Simulation summary

Within DFT (r2SCAN), rocksalt MgO is found to have a mean atomic volume of 9.2 A^3/atom. Experiment gives MgO (Fm-3m) a volume of 9.31 Å³/atom (296 K, diffraction).
Sn4Se5S3 (Cm, #8) was studied in DFT (r2SCAN), where its mean atomic volume equals 25.9 A^3/atom.